First-principles data

Sn<sub>4</sub>Ge<sub>11</sub>O<sub>8</sub> (P1), NM calculation by r²SCAN+rVV10 → volume 16.4 Å³ per atom
moissanite-6H (silicon carbide) by r²SCAN → volume 10.3 Å³ per atom [expt.: volume 10.36 Å³/atom (6-layer polytype, diffraction)]
InZn<sub>3</sub>Si (Amm2) by r²SCAN → volume 18.0 Å³ per atom
W<sub>4</sub>CsO<sub>12</sub> (Im-3m) by r²SCAN → volume 13.6 Å³ per atom
YCrO4 (I41/amd) by r²SCAN+U → volume 13.2 Å³ per atom [expt.: volume 13.17 Å³/atom (diffraction)]
Al<sub>8</sub>RuFe<sub>6</sub> (P4/mmm) by r²SCAN → volume 13.3 Å³ per atom
Fe<sub>2</sub>ScThC<sub>2</sub> (P-4m2) by r²SCAN → volume 15.5 Å³ per atom
SmAgUO5 (P212121) by r²SCAN → volume 14.2 Å³ per atom